DFT results

Crystal & Space group & System & Theory & Result & experimental value \\
\hline
Cu3ScSe3 & R-3 & - & r2SCAN+rVV10 & density 6.17 g/cm³; energy above competing phases 23 meV/atom; cohesive energy 4.31 eV/atom & Cu3ScSe3 (trigonal, Cu2Gd2/3Se2 type): density 6.34 g/cm³ (X-ray) \\
Hf2AgN & Cmcm, no. 63 & - & DFT (r2SCAN) & formation energy -1.0 eV/atom & - \\
chalcopyrite CuInSe2 & I-42d & interstitial H & the study of a defect (r2SCAN, against HSE06's band edges) & defect's formation energy in mid-gap, under the growth that favours it 1.46 eV & - \\
NaTl-type LiZn & - & (111) surface plane & DFT (r2SCAN) & work function 2.9 eV & - \\
Nb5V2 & I4/mmm, no. 139 & (107) surface plane & DFT (r2SCAN) & work function 4.5 eV & - \\
FeGa4 & Im-3m, no. 229 & (100) surface plane & DFT (r2SCAN) & work function 3.6 eV & - \\
MgCdSe2 & P-4m2 & - & G0W0 with spin-orbit coupling & theoretical band gap 2.9 eV & - \\
Zr2Te3 & R-3, no. 148 & (2-1-13) surface plane & DFT (r2SCAN) & adsorption energy of whole NH3 in r2SCAN -1.28 eV & - \\
CaCu5-type YFe5 & - & - & DFT (r2SCAN) & volume 15 Å³/atom & volume 13.90 Å³/atom (diffraction) \\
BaY7Mo8F48 & R-3, no. 148 & - & r2SCAN+U & density 3.68 g/cm³; energy above competing phases 76 meV/atom; states at Fermi level 0.18 per eV per atom & - \\
CuInTe2 & I-42d, no. 122 & - & hybrid DFT (HSE06) & theoretical least direct gap 1.02 eV & band gap 0.95 eV \\
Ba16Sc7ZrMo8O48 & I4/mmm & - & r2SCAN+U & formation energy -3.1 eV/atom & - \\
HgPb4 & R-3m & (01-12) surface & DFT (r2SCAN) & surface energy 0.3 J/m2 & - \\
Ag3BiTe4 & R3m, no. 160 & - & hybrid DFT (HSE06) & theoretical band gap 0.0 eV & - \\
NbFeSb half-Heusler & - & - & hybrid DFT (HSE06) & theoretical least direct gap 2.12 eV; theoretical band gap with spin-orbit coupling 1.25 eV & band gap 0.51 eV (at an unstated temperature, from high-temperature transport measurements) \\
Ca3PtAl8O16 & Cm, no. 8 & - & DFT (r2SCAN) & theoretical band gap 2.1 eV & - \\